Computed values

- AgSnY (space group No. 216): r2SCAN meta-GGA volume per atom 25 A^3/atom
- HfMo2O8 (space group No. 148): r2SCAN meta-GGA volume per atom 19 A^3/atom
- C14NaO10Ta3Ti17 (space group No. 164): r2SCAN meta-GGA volume per atom 11 A^3/atom
- HfO8Sn3 (space group No. 65): r2SCAN meta-GGA volume per atom 12 A^3/atom
- CoCuO2 delafossite: r²SCAN+U volume per atom 10 A^3/atom; vs observed: volume 10.05 Å³/atom (diffraction)
- Er3Si4Zn4 (space group No. 42): r2SCAN meta-GGA volume per atom 19 A^3/atom
- Lu2MgO4 (space group Fd-3m): r2SCAN meta-GGA volume per atom 14 A^3/atom
- AsCu3Ga2P12Si5Zn (space group No. 1): r2SCAN meta-GGA volume per atom 18 A^3/atom